Crystal & Space group & System & Functional & Remark & Result & measured \\
\hline
NbS & P-3m1 & Sn substituting for Nb, 1 in 18 & r2SCAN & - & substitution energy 3.23 eV & - \\
orthorhombic Ca$_{5}$Cu$_{2}$Cd intermetallic & Fmmm, #69 & Na dopant on a Ca site (Na$_{Ca}$) (9-fold site), site fraction 1/20 & r2SCAN & - & lattice constant a 11.11 Å; lattice constant b 11.18 Å; lattice constant c 14.71 Å; mean distance from the doped site to its 9 nearest neighbours 3.400 Å; change in volume per atom -0.426 % & - \\
monoclinic CoPd$_{2}$ intermetallic & C2/m, #12 & (001) slab, film thickness 11.9 Å & PBEsol & - & mean distance to the nearest neighbour 2.509 Å; distance between the film's outermost nuclei 10.16 Å; shortest distance between two atoms 2.457 Å & - \\
FeIr2Rh & I4/mmm & - & PBEsol & - & volume 13.3 Å³/atom & - \\
V8Ga2C3N3 & P-3m1 & Fe substituting for Ga, 16.7% Fe & r2SCAN+rVV10 & doubtful & density of states within about 0.4 eV of the Fermi level 0.549 states/eV per atom; spin polarisation near the Fermi level 8.12 %; net spin moment of the cell 2.733 μB; largest spin moment on one atom 3.058 μB & - \\
MgAg5Ga6 & C2/m & (010) surface, 4.4 Å film & PBEsol & doubtful & density of states within about 0.2 eV of the Fermi level 0.522 states/eV per atom & - \\
β-PtO2 & Pnnm & (110) surface, 6.4 Å film & HSE06 & - & electron affinity 6.83 eV & - \\
Hf$_{2}$Ni$_{2}$Ga intermetallic & - & (101)-oriented film, ~12 Å thick, indexed on the ordered crystal's axes, outermost Ni replaced by Co & PBEsol & - & calculated band gap 0.00 eV & - \\
orthorhombic LuAP & Imma, #74 & neutral O monovacancy (V$_{O}$) (3-fold site), 40-atom cell, chemical potentials of the pure elements & r2SCAN+rVV10 & - & formation energy 7.26 eV & - \\
monoclinic Cd$_{4}$HgTe$_{5}$ (cadmium mercury telluride) & Cm, #8 & neutral Te monovacancy (V$_{Te}$) (site 4 of 5), 30-atom supercell & HSE06 & - & calculated widest gap near the Fermi level 1.638 eV; calculated gap between filled and empty levels 1.638 eV & undoped Cd4HgTe5 (alloy, F-43m): band gap 1.05 eV (300 K, optical transmission) \\
tetragonal Mg$_{2}$YPt$_{9}$ intermetallic & P4/mmm, #123 & Ag dopant on a Mg site (Ag$_{Mg}$), site fraction 1/4 & PBEsol & - & substitution energy 2.58 eV & - \\
tetragonal SrTiO3 & I4/mcm & - & DD-RSH-CAM & - & calculated widest gap near the Fermi level 4.429 eV; calculated gap between filled and empty levels 4.429 eV & band gap 3.25 eV (perovskite, single crystal, 8 K, time-gated photoluminescence) \\